First-principles data

[r2SCAN+U] CrVCl₄ (P2/m, No. 10): enthalpy of formation = -1.4 eV atom⁻¹
[r2SCAN+rVV10] SiPS (Cmm2, No. 35): enthalpy of formation = -0.4 eV atom⁻¹
[r2SCAN+U] NiWO₄ (I4₁/a, No. 88): crystal density = 7.50 g/cc
[an optimally tuned hybrid (PBE-based, with a spin-orbit correction)] Li₂ZnGeO₄ (Pc, No. 7): min. direct gap minus Eg (optimally tuned hybrid DFT) = 0.00 eV
[r2SCAN+U] CoFeVO5 (C2/c): calculated band gap Eg = 2.0 eV
[r²SCAN] Ba₆N₃Te (P6₃/m, No. 176): enthalpy of formation = -0.9 eV atom⁻¹
[r²SCAN] KAu (Pm3̄m, No. 221): crystal density = 6.48 g/cc, energy of cohesion = 2.44 eV atom⁻¹, total density of states (TDOS) at EF = 0.02 per eV per atom
[r²SCAN] Ca3Pt2Cu2Si4 (Immm): average volume per atom = 19 Å³/atom
[r²SCAN] BaTiO₃ (P6₃mc, No. 186): enthalpy of formation = -3.4 eV atom⁻¹; vs expt.: BaTiO3 (P4mm): formation enthalpy = -1659.8 kJ/mol (298 K)
[r²SCAN] Ba₂TaBN₄ (I4̄, No. 82): average volume per atom = 15 Å³/atom
[r2SCAN+U] Na₂Mn₂O₅ (P1̄, No. 2): net magnetic moment μ = 0.0 μB/atom
[derived from the RPA on formation and cohesion (on PBEsol's orbitals)] chalcopyrite-type ZnSnP₂: formation energy per phosphorus atom in the random phase approximation = -0.54 eV
[r²SCAN] TmTi₃Bi₄ (Fmmm, No. 69) (remark: 4f moments left out): net magnetic moment μ = 0.0 μB/atom
[r²SCAN] ScMgHg₂ (Fm3̄m, No. 225): net magnetic moment μ = 0.0 μB/atom
[r2SCAN+rVV10] KPdPS4 (P42/mnm): net magnetic moment μ = 0.0 μB/atom
[r²SCAN] Pb₂MnO₄ (P4₂/mbc, No. 135): enthalpy of formation = -1.6 eV atom⁻¹
[r²SCAN] BaMnN₃ (Pbcm, No. 57): enthalpy of formation = -0.4 eV atom⁻¹
[r²SCAN] Li₂CuO₂ (Immm, No. 71), bands: r2scan: frontier d bandwidth Wd = 1.08 eV, magnitude of the largest tight-binding hopping matrix element of the frontier d bands = 0.079 eV, effective lattice dimensionality set by the strong intersite hopping amplitudes = 3, on-site energy spread within the frontier d manifold = 0.00 eV
[HSE] Na₇Re₂N₇ (P1, No. 1): calculated band gap Eg = 2.9 eV
[r2SCAN+rVV10] BaMn2Sb2 (I4/mmm): enthalpy of formation = -0.7 eV atom⁻¹
[HSEsol] NaGaGeSe₄ (I4̄, No. 82): calculated minimum direct band gap = 3.15 eV, crystal density = 4.31 g/cc, decomposition energy ΔEd (compound minus competing phases) = 22 meV per atom
[r2SCAN0] Al₂SiO₅ (Cc, No. 9): average volume per atom = 9 Å³/atom; vs expt.: Al2SiO5 (P-1): volume = 9.17 Å³/atom (298 K, diffraction)
[HSE] Na₃ScTiS₅ (Cm, No. 8): calculated band gap Eg = 1.5 eV
[r²SCAN] LiMnP (P4/nmm): calculated minimum direct band gap = 1.18 eV